With PBE, we obtain for α-BeSO4 (remark: doubtful: it includes the strain energy of another functional's geometry) an enthalpy of formation of -1.78 eV/atom. In the lab, it shows a formation enthalpy of -1205 kJ/mol (298 K).
With PBEsol, we obtain for wurtzite BP (space group P63mc) a hole effective mass (harmonic mean over directions) of 0.361 m_0, a Hill-averaged shear modulus G_H of 164.0 GPa, an aggregate Young's modulus Y (VRH) of 372.2 GPa, a C11 of 413.0 GPa, a C12 of 62.96 GPa and a C13 of 27.72 GPa. In experiments on BP (F-43m), the shear modulus is 136 GPa and the Young's modulus is 362 GPa (polycrystal, nanoindentation).
Calculations on cubic Li2S (-1.2% (111) biaxial strain) with PBEsol yield a K_0 of 45 GPa. Experimentally, unstrained Li2S (Fm-3m) has a bulk modulus of 52 GPa.
With PBEsol, we obtain for Mg2SiO4 (space group Fd-3m) (at 2.5 GPa) an average electron effective mass of 0.39 m_0.
With PBEsol, we obtain for rock salt YSb (space group No. 225) a VRH Poisson's ratio of 0.261, a polycrystalline longitudinal sound velocity of 4.335 km/s, a v_t (polycrystal) of 2.466 km/s and an elastic Debye temperature θ_D of 266.7 K.
Calculations on Al2PSb (space group No. 115) (uniaxial strain ∥ [001]: +1.5%) with PET-OMAD-S (machine-learned potential) yield a volume of 24.5 Å^3/atom.
With PET-OMat-S (machine-learned potential), we obtain for cubic perovskite CsCaF3 (space group Pm-3m) (at 4 GPa) a volume of 17.9 Å^3/atom.
With r²SCAN, we obtain for Nb6SnPb (space group No. 200) a density of 9.713 g/cc, an average nearest-neighbour interatomic distance of 2.707 Å, a lattice parameter a of 5.325 Å, an average distance d_avg from Sn to the 12 nearest atoms of 2.967 Å and an average distance d_avg from Pb to the 12 nearest atoms of 2.987 Å.
With PBE+D3(BJ), we obtain for GeSSe (space group P3m1) an enthalpy of formation of -0.24 eV/atom.
With PET-OMAD-S (machine-learned potential), we obtain for delafossite CuGaO2 (space group No. 166) (under 15 GPa) (remark: without LO-TO splitting) a highest optical phonon frequency at Γ of 768 cm⁻¹. In the lab, CuGaO2 (rhombohedral delafossite, R-3m) at ambient pressure shows a highest zone-centre phonon of 729 cm⁻¹ (Raman spectroscopy).
Calculations on Sc2SeN (space group No. 123) with r²SCAN (remark: doubtful) yield a near-Fermi-level density of states (DOS, window half-width ≈ 0.4 eV) of 0.284 states/eV per atom.
Calculations on BeAl2Rh3 (space group No. 164) with LAK yield a near-Fermi-level density of states (DOS, window half-width ≈ 0.4 eV) of 0.180 states/eV per atom.